Simulation summary

Ti₃Au₂NiGaAl₂ in Amm2 by r2SCAN+rVV10 => cell volume per atom 15.4 Å3/atom
BaAuGa₃ in I4mm by DFT-PBEsol => cell volume per atom 22.0 Å3/atom
ZnO, (101̄0)-plane biaxial strain: -2% by PET-OMAD-S (machine-learned potential) => cell volume per atom 11.6 Å3/atom [experiment: unstrained ZnO (P63mc): volume 11.90 Å³/atom (293 K, diffraction)]
cubic MgZrF₆ by DFT (LDA) => cell volume per atom 15.3 Å3/atom
BaCu₂HfS₄ in I222, uniaxial [100] strain of -1.2% by DFT-PBEsol => cell volume per atom 22.6 Å3/atom
NaLi₂MoF₆ in R3̄, uniaxial [0001] strain of -1.5% by DFT-HSE06 => cell volume per atom 12.1 Å3/atom
K₂CdSnBi₂ in P3m1 by DFT-HSE06 => cell volume per atom 40.9 Å3/atom
ordered CsNi₂Se₁.₅S₀.₅ in Amm2 by DFT-r2SCAN => cell volume per atom 22.3 Å3/atom
ordered Mg₀.₄Cd₀.₄Hg₀.₂Te in R3m, at a pressure of 4.5 GPa by DFT-HSE06 => cell volume per atom 31.6 Å3/atom
ordered SnSe₀.₇₅Te₀.₂₅ in Pmmm by PET-MAD-S 1.6 (machine-learned potential) => cell volume per atom 28.7 Å3/atom
MgScIrGe in F4̄3m by MS0 => cell volume per atom 16.0 Å3/atom
AlBP₂ in R3m, at a pressure of 6 GPa by PET-OMat-S+D3(BJ) (machine-learned potential) => cell volume per atom 14.8 Å3/atom
Al6Si5 in R-3c, -1.6% biaxial strain in the (0001) plane by DFT-HSE06 => cell volume per atom 18.7 Å3/atom
Y₆C₃Se₂S in C2/m, (001)-plane biaxial strain: +0.5% by DFT-r2SCAN => cell volume per atom 20.0 Å3/atom
HfTh2O3I6 in Cm by HSE06+D3(BJ) => cell volume per atom 25.8 Å3/atom
LiBeAs in P6̄m2 by DFT-r2SCAN => cell volume per atom 14.3 Å3/atom [experiment: LiBeAs (P4/nmm): volume 14.57 Å³/atom (diffraction)]
SrSnF6 in R-3m by LDA+U => cell volume per atom 13.0 Å3/atom
RhAl₃ in Cmcm by DFT (LDA) => cell volume per atom 14.2 Å3/atom
NbSe₂Cl₂ in C2/m by HSE06+D3 => cell volume per atom 23.6 Å3/atom [experiment: NbSe2Cl2 (P-1): volume 23.68 Å³/atom (diffraction)]
Sc₂O in P4/nmm by DFT-r2SCAN => cell volume per atom 15.3 Å3/atom
CdInGaTe₂S₂ in P1 by DFT-r2SCAN => cell volume per atom 29.2 Å3/atom
Cs₂InScS₄ in P3̄m1 by DFT (LDA) => cell volume per atom 24.6 Å3/atom
Na₄BaSb₂ in R3̄m by DFT-r2SCAN => cell volume per atom 31.6 Å3/atom
Hf3PtSe8 in P-3m1, -0.8% biaxial strain in the (0001) plane by HSE06+D3(BJ) => cell volume per atom 22.6 Å3/atom
CdI2-type SnSe₂ by r2SCAN+rVV10 => cell volume per atom 26.3 Å3/atom [experiment: volume 25.74 Å³/atom (diffraction)]
ordered Si₀.₅Ge₀.₅ in Fmmm, at a pressure of 3 GPa by GFN1-xTB (tight binding) => cell volume per atom 23.3 Å3/atom
ZrVSn in P4/nmm by OFR2 => cell volume per atom 19.2 Å3/atom
ScRhZn₄ in F4̄3m, uniaxial [001] strain of +1.2% by DFT-PBEsol => cell volume per atom 14.2 Å3/atom
hexagonal perovskite BaNiO₃, (0001)-plane biaxial strain: +1% by DFT-PBEsol => cell volume per atom 13.1 Å3/atom [experiment: unstrained BaNiO3 (P63/mmc): volume 13.20 Å³/atom (diffraction)]
SrMoO₃ in C2/m by HISS => cell volume per atom 12.2 Å3/atom
Y3LuAg2O4 in Amm2 by MACE-MPA-0 (machine-learned potential) => cell volume per atom 18.4 Å3/atom
ScSbO₄ in Cmmm by DFT-PBEsol => cell volume per atom 11.9 Å3/atom